DFT results

1. YPt2Be2 in I4/mmm: DFT-r2SCAN density 10.63 g/cm^3, crystal binding energy relative to isolated atoms 5.51 eV/atom, density of states at the Fermi level 0.406 per eV per atom
2. Be18Al2SiC11 in P-3m1: DFT-r2SCAN cell volume per atom 7.5 Å³/atom
3. Na3As-type Na3P: DFT-HSE06 formation energy from the elements -0.39 eV/atom [observed: formation enthalpy -32 kcal/mol (Na3As type)]
4. ScNiZn in Cmcm: DFT-r2SCAN bulk modulus 115 GPa
5. Cr3CN in Cmcm, without spin polarization: DFT-r2SCAN cell volume per atom 8.7 Å³/atom
6. MgI2 in Pnnm: r2SCAN+rVV10 cell volume per atom 33.8 Å³/atom [observed: MgI2 (P-3m1): volume 34.18 Å³/atom (150 K, diffraction)]
7. LaAu3Sb2 in P4/nmm: DFT-r2SCAN cell volume per atom 23.5 Å³/atom
8. YScCu2Zn in P4_2/mnm: DFT-r2SCAN formation energy from the elements -0.24 eV/atom
9. Rb2CuCrF6 in Fm-3m: r2SCAN+U formation energy from the elements -2.73 eV/atom
10. Re2IrGa in P-3m1, without spin polarization: DFT-r2SCAN cell volume per atom 14.7 Å³/atom
11. Na2BeCl4 in P2_1/m: DFT-PBE cell volume per atom 24.2 Å³/atom
12. VCrH4 in I4_1/amd: DFT-r2SCAN total magnetic moment per atom 0.00 Bohr magnetons per atom
13. NaRh2GaP in Cmcm: r2SCAN+rVV10 cell volume per atom 16.3 Å³/atom
14. TlLuS2 in R-3m: HSE06+D3 computed minimum direct band gap 3.19 eV, computed band gap in the presence of spin-orbit coupling 1.55 eV, density 7.65 g/cm^3, formation energy with respect to competing phases -41 meV/atom
15. BeBrCl in Cmc21: HSE06+D3 computed minimum direct band gap 7.16 eV, density 3.15 g/cm^3
16. Mg2FeCo3 in P6_3/mmc: DFT-PBE largest atomic magnetic moment 2.40 μB, volume magnetization μ0M 0.90 T, absolute value of the spin polarization at EF 51 %, magnetic energy difference ΔE = E_other − EFM (lowest-energy other order) 56 meV per magnetic atom